At the HSE06@PBE level, baddeleyite-type hafnium(IV) oxide shows a calculated electronic band gap of 5.89 eV. When HfO2 (P21/c) is measured, the band gap is 5.9 eV.